{"formula": "W4TcP5", "sg": "Cm", "xc": "DFT-PBEsol", "crystallographic density D_x [g/cm3]": 11.61, "N(E_F) [per eV per atom]": 0.36}
{"formula": "Ac1 Al1 Si1", "sg": "C2/m", "case": "(31-2)-oriented surface", "xc": "DFT-r2SCAN", "work function Φ [eV]": 3.63}
{"formula": "Ag(100)|ZnO|NiO|ZnO at +0.7% strain", "xc": "VASP (PBE+U)", "electron work function [eV]": 3.77, "E_ord [meV]": 51.4, "work of separation W_sep [J m⁻²]": 0.342}
{"formula": "K1 La1 S4 Si1", "sg": "P21", "xc": "DFT-HSE06", "calculated energy band gap [eV]": 3.62}
{"formula": "Ga2 Zr1", "sg": "P4/mmm", "xc": "DFT-r2SCAN", "V/N [Å³ per atom]": 19.2, "experiment": "Ga2 Zr1 (Cmmm): volume = 17.69 Å³/atom (diffraction)"}
{"formula": "Al18Ga28In2N48 doped with tin and strained to −2%", "xc": "VASP (PBEsol, Makov-Payne)", "depth of the transition level between the +1 and −1 charge states [eV]": -0.440, "effective Hubbard U of the defect [eV]": 0.954, "E_opt [eV]": 0.886}
{"formula": "H/Cl-terminated Si(111) (H:Cl = 2:1, ε = −3%)", "xc": "DFT-PBEsol", "remark": "counted from the hydrogen-terminated face", "surface stress change [N/m]": 0.0629}
{"formula": "N-(trimethylsilyl)dimethylamine at 140 °C", "xc": "PySCF (B3LYP, small basis)", "transition-state energy on oxide [eV]": 0.54, "reaction energy on oxide [eV]": -0.76, "log10 of the oxide selectivity": 12.1}
{"formula": "Al5 B11 Be4 O28", "sg": "P1", "xc": "DD-r2SCANH", "DD-r²SCANH E_g(min. direct) − E_g(fundamental) [eV]": 0.00}
{"formula": "Ge3Si2Te5", "sg": "Cm", "xc": "r2SCAN+D4", "V/N [Å³ per atom]": 27.1}
{"formula": "pyrochlore Lu2Ge2O7", "xc": "DFT (LDA)", "crystallographic density D_x [g/cm3]": 8.78}
{"formula": "F1 Np1 O3", "sg": "Cm", "xc": "DFT-HSE06", "calculated minimum direct band gap [eV]": 2.69}
{"formula": "ZrMo2O8", "sg": "P-3m1", "xc": "DFT-r2SCAN", "V/N [Å³ per atom]": 16.7, "experiment": "ZrMo2O8 (C2/c): volume = 13.00 Å³/atom (diffraction)"}
{"formula": "CdBeAl2Se5", "sg": "P1", "xc": "r2SCAN+rVV10", "enthalpy of formation [eV atom⁻¹]": -0.92}
{"formula": "Ge1 O6 Si2", "sg": "C2", "xc": "DFT-r2SCAN", "calculated minimum direct band gap [eV]": 5.74}
{"formula": "Cu4 S4 Ti1", "sg": "P-43m", "xc": "DFT-HSE06", "calculated energy band gap [eV]": 2.47}